Al3SbAs2 (I-4m2) by GGA-PBEsol (remark: doubtful) => effective mass of electrons 0.33 m_e
epsilon-ZrH2 (I4/mmm) by GGA-PBEsol (remark: doubtful) => GH 33.38 GPa, VRH Poisson's ratio 0.390, polycrystalline longitudinal elastic wave velocity vl 5.668 km/s, polycrystalline transverse sound velocity 2.403 km/s, Debye temperature from elastic constants 389.9 K
LaScO3 (P-6m2) by LDA => incompressibility 125 GPa
HfZr2C (P6_3/mmc) by GGA-PBEsol (remark: without LO-TO splitting) => highest-frequency Γ mode without LO–TO splitting 558 1/cm
Al2CuPt (P3m1) by r²SCAN => minimum optical phonon frequency ω_min at the Γ point (imaginary modes negative) 80.22 1/cm
Ga3Ti (P4/mmm), on the lattice of TiAl3 by PBEsol+SOC => density of states within about 0.2 eV of the Fermi energy 0.648 states/eV per atom, average electron speed at the Fermi level 4.590 10⁵ m/s
ZrRuSb (F-43m) by LDA => volume 20.0 Å^3/atom
TlYSe2 (R-3m) by GGA-PBEsol => volume 27.7 Å^3/atom
GaBPSb (P3m1), +3% biaxial strain in the (0001) plane by r²SCAN => volume 20.3 Å^3/atom
In2S3 (Cc) by GGA-PBEsol (remark: doubtful) => density 4.261 g cm⁻³; vs experimental value: In2S3 (β, I41/amd): density = 4.613 g/cm³ (single crystal)
NbC (P6_3/mmc) by PET-OMAD-S (machine-learned potential) => elastic stiffness constant C44 112.1 GPa, VRH Poisson's ratio 0.278, polycrystalline longitudinal elastic wave velocity vl 7.785 km/s, polycrystalline transverse sound velocity 4.314 km/s, Debye temperature from elastic constants 644.4 K; vs experimental value: NbC (NaCl type, Fm-3m): Debye temperature = 761 K (calorimetric); NbC (cubic, Fm-3m): Poisson's ratio = 0.22 (293 K)
LiF, -1% biaxial strain in the (111) plane by GGA-PBEsol => calculated band gap Eg 9.20 eV; vs experimental value: unstrained LiF (rock-salt, Fm-3m): band gap = 14.0 eV (approximate)
rhombohedral Al4C3 (R-3m), -1.6% biaxial strain in the (0001) plane by PET-OMat-S (machine-learned potential) (remark: without LO-TO splitting) => highest-frequency Γ mode without LO–TO splitting 822 1/cm; vs experimental value: unstrained Al4C3 (R-3m): highest zone-centre phonon = 864.4 cm⁻¹ (powder, Raman)
Ti (P6/mmm), at 4 GPa by r²SCAN (remark: without LO-TO splitting) => highest-frequency Γ mode without LO–TO splitting 243 1/cm
rock-salt TiC (Fm-3m) by GGA-PBE => density of states within about 0.4 eV of the Fermi energy 0.164 states/eV per atom, free-carrier plasma energy averaged over all directions 3.588 eV, ρ0λ averaged over transport directions 23.40 10⁻¹⁶ Ω m²
zinc-blende HfC (F-43m) by r²SCAN => volume 15.8 Å^3/atom
LuBr2 (Fm-3m) by GGA-PBEsol => volume 26.0 Å^3/atom
wurtzite ZnTe (P6_3mc), at 3 GPa by GGA-PBEsol (remark: without LO-TO splitting) => highest-frequency Γ mode without LO–TO splitting 199 1/cm; vs experimental value: ZnTe (F-43m) at ambient pressure: highest zone-centre phonon = 176.8 cm⁻¹ (inelastic neutron scattering at room temperature)
Ta (Im-3m), +1% biaxial strain in the (001) plane by GGA-PBE => volume 18.5 Å^3/atom; vs experimental value: unstrained Ta (Im-3m): volume = 18.01 Å³/atom (diffraction)
L10 TiGa (P4/mmm), on the lattice of TiAl by LDA => density of states within about 0.2 eV of the Fermi energy 0.728 states/eV per atom, average electron speed at the Fermi level 4.142 10⁵ m/s, largest local spin magnetic moment μ_spin 0.000 Bohr magnetons
ordered Cs0.75Na0.25Cl (Pm-3m) by LDA => incompressibility 20 GPa
AlGaInN3 (P3m1) by PET-MAD-S 1.6+D3(BJ) (machine-learned potential) => elastic stiffness constant C44 70.34 GPa, VRH Poisson's ratio 0.290, empirical-model Hv 13.25 GPa, polycrystalline longitudinal elastic wave velocity vl 7.204 km/s, polycrystalline transverse sound velocity 3.918 km/s, Debye temperature from elastic constants 564.0 K
WV (Pm-3m) by LDA => volume 13.8 Å^3/atom
ordered In0.25Ga0.25Al0.5N (I-4) by PET-OMat-S (machine-learned potential) => ΔHf -0.81 eV per atom